Poisson's ratio: theory against experiment

### orthoferrosilite (FeSiO3)
| source | value | notes |
|---|---|---|
| r2SCANh | 0.251 | calculated |
| HSE06 | 0.226 | calculated |
| PBE0 | 0.227 | calculated |
| r2SCAN | 0.25 | calculated |
| PBE+U | 0.228 | calculated |
| expt. | 0.28 | 295 K, Voigt-Reuss-Hill average of measured elastic constants |

### fcc Rh
| source | value | notes |
|---|---|---|
| r2SCAN | 0.258 | calculated |
| PBE | 0.251 | calculated |
| HSE06 | 0.253 | calculated |
| PBEsol | 0.254 | calculated |
| PBE0 | 0.245 | calculated |
| expt. | 0.26 | polycrystal, 295 K |

### calcite-type FeBO3 (R-3c)
| source | value | notes |
|---|---|---|
| r2SCAN+U | 0.28 | calculated |
| expt. | 0.28 | trigonal, 298 K, Hill average from measured single-crystal stiffnesses, Brillouin scattering |

### LuAG (Lu3Al5O12)
| source | value | notes |
|---|---|---|
| r2SCAN | 0.25 | calculated |
| expt. | 0.247 | single crystal, from single-crystal elastic constants |

### Bi2O2Se (I4/mmm)
| source | value | notes |
|---|---|---|
| PBE | 0.36 | calculated |
| PET-OMAD-S (machine-learned potential) | 0.339 | calculated |
| PBE+D3(BJ) | 0.315 | calculated |
| PBEsol | 0.324 | calculated |
| r2SCAN | 0.357 | calculated |
| expt. | 0.36 | - |

### xenotime TmPO4
| source | value | notes |
|---|---|---|
| HSE06 | 0.296 | calculated |
| r2SCAN | 0.3 | calculated |
| PBE | 0.295 | calculated |
| PBE0 | 0.296 | calculated |
| PBEsol | 0.302 | calculated |
| expt. | 0.303 | polycrystal, 98% dense |

### orthorhombic MgAlB14
| source | value | notes |
|---|---|---|
| r2SCAN | 0.14 | calculated |
| expt. | 0.17 | ultrasonic |

### diamond-cubic Ge (Fd-3m)
| source | value | notes |
|---|---|---|
| r2SCAN | 0.196 | calculated |
| PBEsol | 0.213 | calculated |
| PBE0 | 0.195 | calculated |
| LDA | 0.199 | calculated |
| HSEsol | 0.203 | calculated |
| expt. | 0.207 | isotropic average of measured elastic constants |
| expt. | 0.273 | 300 K |
| expt. | 0.28 | - |